With GFN1-xTB (tight binding), we obtain for trigonal Bi$_{2}$Se [P$\bar{3}$m1] (+2.4% uniaxial strain along [11-20]) (remark: doubtful: it relaxed to a cell whose proportions differ from the given one's by over 8%) a volume of 28.6 A^3/atom. With DFT-PBEsol, we obtain for In2GaPSb2 [Imm2] a volume of 29.3 A^3/atom. With DFT-r2SCAN, we obtain for monoclinic ZrTaNb$_{4}$N$_{6}$ [C2/m] (+1% biaxial strain in the (100) plane) a volume of 11.1 A^3/atom. Calculations on monoclinic HfSnO$_{4}$ [P2$_{1}$/c] with DFT-PBE yield a volume of 12.9 A^3/atom. Calculations on Ni4AgCuSn2 [R-3m] with DFT-PBE yield a volume of 14.2 A^3/atom. Calculations on rhombohedral W$_{2}$Rh$_{2}$C [R$\bar{3}$m] (-0.75% biaxial strain in the (0001) plane) with DFT-PBEsol yield a volume of 12.7 A^3/atom. Calculations on cubic chromium disilicide [Fm$\bar{3}$m] with WC yield a volume of 14.7 A^3/atom. In the lab, CrSi2 (P6422) shows a volume of 12.02 Å³/atom (diffraction). Calculations on tetragonal CaSc$_{2}$Si$_{2}$ [P4mm] with DFT-PBE yield a volume of 29.9 A^3/atom. Calculations on orthorhombic YSc$_{2}$InN$_{4}$ [Pmm2] (-1% biaxial strain in the (001) plane) with DFT-r2SCAN yield a volume of 12.4 A^3/atom. With DFT-PBEsol, we obtain for tetragonal lithium nitride hydride [I4$_{1}$/a] (-1% biaxial strain in the (100) plane) a volume of 9.4 A^3/atom. In the lab, unstrained Li4NH (I41/a) shows a volume of 9.79 Å³/atom (293 K, diffraction). With DFT-r2SCAN, we obtain for orthorhombic ZrWC$_{2}$ [Pmm2] (-3% uniaxial strain along [001]) a volume of 11.7 A^3/atom. With DFT (LDA), we obtain for ferroelectric lithium tantalate [R3c] (+1.2% biaxial strain in the (11-20) plane) a volume of 10.4 A^3/atom. As measured, unstrained LiTaO3 (R3c) has a volume of 10.57 Å³/atom (293 K, diffraction). Calculations on cubic Mg$_{2}$Ho$_{3}$V$_{6}$ [Im$\bar{3}$m] with DFT-PBE yield a volume of 19.5 A^3/atom. Calculations on orthorhombic Fe$_{2}$CoNiB$_{2}$ [Pma2] with DFT-PBEsol yield a volume of 8.5 A^3/atom. Calculations on B13N2 [R-3m] with DFT-r2SCAN yield a volume of 7.2 A^3/atom. Experimentally, it has a volume of 7.00 Å³/atom (297 K, diffraction). Calculations on ZrO2 [P42/nmc] (-1.5% biaxial strain in the (100) plane) with PET-MAD-S 1.6 (machine-learned potential) yield a volume of 11.1 A^3/atom. Experimentally, unstrained ZrO2 (P42/nmc) has a volume of 11.16 Å³/atom (diffraction).